DFT results

CsAsTeO6 (space group P312) by r²SCAN -> V/N 16.8 Å^3/atom
tetragonal LiBO$_{2}$ by r²SCAN -> V/N 7.1 Å^3/atom [observed: LiBO2 (P21/c): volume = 9.26 Å³/atom (diffraction)]